Calculated properties

With HSE06+D3, we obtain for Br substituting for I (site 2 of 2) in SrI2 [R-3m] (1 in 16) a computed max. energy gap near EF of 4.828 eV and a computed HOMO-LUMO gap of 4.828 eV.
In experiments on MgSiN2 (Pna21), the band gap is 5.6 eV (wurtzite-type superstructure, orthorhombic, powder, X-ray absorption and emission spectroscopy). With DFT-HSE06, we obtain for orthorhombic MgSiN2 [Pna21] a computed max. energy gap near EF of 5.554 eV and a computed HOMO-LUMO gap of 5.554 eV.
Calculations on silver tricyanomethanide [Ima2, No. 46] with DFT-HSE06 yield a computed max. energy gap near EF of 4.665 eV and a computed HOMO-LUMO gap of 4.665 eV.
Calculations on the point defect Te_Se (site 2 of 3) in Pb7S4Se3 [P1, No. 1] (sublattice concentration 1/6) with TASK yield a computed max. energy gap near EF of 1.037 eV and a computed HOMO-LUMO gap of 1.037 eV.
With HSE06+SOC, we obtain for CsH4AlO2F4 [C2/c, No. 15] a computed max. energy gap near EF of 8.568 eV and a computed HOMO-LUMO gap of 8.568 eV.
Calculations on an atomically thin sheet of cadmium(II) chloride with DFT-PBEsol yield a computed max. energy gap near EF of 3.993 eV and a computed HOMO-LUMO gap of 3.993 eV.
Experiment gives CrSbSe3 (Pnma) a band gap of 0.7 eV (polycrystal, resistivity against temperature). With DFT-r2SCAN, we obtain for CrSbSe3 [Pnma] a computed max. energy gap near EF of 0.894 eV and a computed HOMO-LUMO gap of 0.894 eV.
With DFT-HSE06, we obtain for the point defect Sb_P in HgK2Rb2P2 [R-3m, No. 166] (sublattice concentration 1/8) a computed max. energy gap near EF of 1.459 eV and a computed HOMO-LUMO gap of 1.459 eV.